Computed values

formula, symmetry, system, functional, result, measured
diantimony tritelluride, R-3m, "sheet, 1 layer thick", LDA, calculated smallest valence-to-conduction band gap at the same k-point 0.919 eV, -
C5 Nb3 W3, Cm, -, GGA-PBE, unit-cell edge length a 5.411 Å; b 9.429 Å; unit-cell parameter c 5.388 Å; lattice parameter β (conventional cell) 110.0 degrees, -
InAl2, P-3m1, "(10-10) surface, 13.3 Å film", PBE+D3(BJ), DOS within ~0.2 eV of EF 0.445 states/eV per atom, -
rhombohedral CrCl3, R-3, "sheet, 1 layer", vdW-DF-cx, ionisation energy 6.47 eV, -
indium monobismuthide, P4/nmm, -, GGA-PBEsol, unit-cell edge length a 4.872 Å; unit-cell parameter c 4.910 Å; crystal density 9.228 g/cm^3; mean NN distance 3.107 Å; average distance from Bi to its 4 nearest neighbors 3.107 Å, "a = 5.015, c = 4.781 Å"
Co2 Fe1 Si1, Fm-3m, "neutral antisite iron on the cobalt sublattice, vs. pure elements, 32 atoms/cell", MACE-MPA-0 (machine-learned potential), defect formation energy -0.04 eV, -
stishovite (SiO2), P42/mnm, "(110) surface, 11.9 Å film", GGA-PBE, calculated energy band gap 3.91 eV, "bulk SiO2 (P42/mnm): optical gap = 8.75 eV (single crystal, 290 K, optical absorption threshold)"
TaSSe, P21/m, "sheet, 1 layer", PBE+D3(BJ), work function φ 4.85 eV, -
lead(IV) fluoride, I4/mmm, "sheet, 3L", r2SCAN+D3(BJ), me* 0.76 m0, -
ordered Cd0.75Hg0.25S0.75Se0.25, P3m1, -, GGA-PBEsol, B0 59 GPa, -
L10 CoNi, -, "(110) facet, film 8.6 angstroms in thickness", GGA-PBEsol, DOS within ~0.2 eV of EF 1.350 states/eV per atom; maximum site-projected spin moment 1.898 μB, -
Br6 Cs2 Pb1 Sn1, P4/mmm, -, r²SCAN, cell volume per atom 40.7 Å3/atom, -